First-principles data

formula; symmetry; method; remark; result; lab value
Zn3P2S8; P-4n2; r²SCAN+D3; -; "lattice constant a 7.742 Å; lattice constant c 9.072 Å"; a = 7.823, c = 9.053 Å (diffraction)
K3Cu3Th2S7; Cmcm; vdW-DF3-opt2; -; formation energy -1.4 eV/atom; -
Bi2Ge3O9; P6_3/m; PBE+D3; -; "isotropic shear modulus 31.3 GPa; isotropic Young's modulus 77.3 GPa; isotropic Poisson's ratio 0.233; elastic constant C11 101 GPa; elastic constant C12 19.4 GPa; elastic constant C13 30.0 GPa"; -
inverse spinel Fe2NiO4; Imma; HSE06+D3; "D3 may have made this false; the highest polar mode's"; TO phonon at Γ 707 cm⁻¹; -
alpha-BiB3O6; C2; revPBE+D3; -; formation energy -2.1 eV/atom; -
rock-salt RbI; Fm-3m; vdW-DF-cx; -; volume 49 Å³/atom; volume 49.21 Å³/atom (diffraction)
cubic SiB6; -; AM05; -; volume 10 Å³/atom; volume 10.06 Å³/atom (diffraction)
orthorhombic CsPbBr3; Pnma; r²SCAN+D4, Reuss's bound, as under hydrostatic pressure; -; bulk modulus 19 GPa; bulk modulus 17.5 GPa (orthorhombic perovskite, 300 K, high-pressure synchrotron powder XRD)
NbMn2; P63/mmc; HSE06+D3; in its own antiferromagnetic order; magnetic moment 0.0 μB/atom; -
Ir2S3; Pbcn; PBE0; -; computed least direct gap 2.53 eV; -
antifluorite Na2O; -; B3LYP; -; computed band gap 3.9 eV; -
alpha-CaSiN2; -; DFT-r2SCAN; -; formation energy -1.4 eV/atom; -
RhGe; Pnma; PET-OMATPES (a learned potential that was trained on r²SCAN), at its own relaxed structure and not DFT's; -; volume 15 Å³/atom; volume 15.01 Å³/atom (diffraction)
TiB; Pnma; PET-OMATPES (a learned potential that was trained on r²SCAN), at its own relaxed structure and not DFT's; -; formation energy -0.9 eV/atom; formation enthalpy -160.2 kJ/mol (orthorhombic, 298 K)
tetragonal WPbO4; -; DFT-r2SCAN; -; bulk modulus 76 GPa; bulk modulus 66 GPa (powder, equation of state fitted to measured pressure-volume data)
rock-salt NiO; -; HSEsol; -; lattice constant a 4.128 Å; a = 4.168 Å (NaCl type, defective or distorted structure)
BeAlSiO4(OH); P21/c; DFT-PBE; -; volume 9 Å³/atom; volume 8.67 Å³/atom (diffraction)
Ruddlesden-Popper Sr2TiO4; I4/mmm; DFT-HSE06; -; static dielectric constant 65; static permittivity 37.4 (Ruddlesden-Popper n=1, ceramic, 300 K, dielectric measurement)
filled skutterudite Ru4LaP12; -; DFT-PBEsol; -; magnetic moment 0.0 μB/atom; -
LuFe2O4; R-3m; LAK; in its own antiferromagnetic order; magnetic moment 0.0 μB/atom; net moment 0.414 μB/atom (a saturated moment, from the magnetisation)
rock-salt CaSe; Fm-3m; DFT (LDA); -; volume 24 Å³/atom; -
Ba5(BO3)3F; Pnma; AM05; -; volume 16 Å³/atom; volume 16.12 Å³/atom (293 K, diffraction)
Nb5Ge3; I4/mcm; revPBE+D3; -; magnetic moment 0.0 μB/atom; -
LiF; Fm-3m; revPBE+D3; -; "isotropic shear modulus 55.9 GPa; isotropic Young's modulus 133 GPa; isotropic Poisson's ratio 0.192; elastic constant C11 133 GPa; elastic constant C12 41.3 GPa; elastic constant C13 41.3 GPa"; shear modulus 48.9 GPa (298 K, Hill average of single-crystal elastic constants, ultrasonic), Young's modulus 91 GPa, Poisson's ratio 0.216 (NaCl structure, polycrystal, 298 K, Voigt-Reuss-Hill average of single-crystal constants, from single-crystal elastic constants), C11 112 GPa (rocksalt), C12 47.67 GPa (NaCl type, single crystal, 298 K, adiabatic)
monoclinic Ni3Ta; -; vdW-DF2; -; formation energy -0.3 eV/atom; -
cubic SrF2; -; LAK; -; lattice constant a 5.814 Å; a = 5.78 Å
YCd4O(BO3)3; Cm; HSE06+D3; -; volume 12 Å³/atom; volume 11.94 Å³/atom (293 K, diffraction)
Cs2Sb; Pnma; optB86b-vdW; -; computed least direct gap 0.47 eV; -
chrysoberyl (Al2BeO4); -; DFT-HSE06; -; volume 8 Å³/atom; volume 8.12 Å³/atom (298 K, diffraction)
O3-CoLiO2; -; HSE06+D3; the highest of several in any direction; LO phonon at Γ 758 cm⁻¹; -
La2O2(SO4); C2/c; DFT-r2SCAN; -; "longitudinal speed of sound 5.50 km/s; transverse speed of sound 2.75 km/s"; -
FeB-type ThSi; -; r²SCAN+D4; -; formation energy -0.7 eV/atom; formation enthalpy -30.6 kcal/mol (298 K)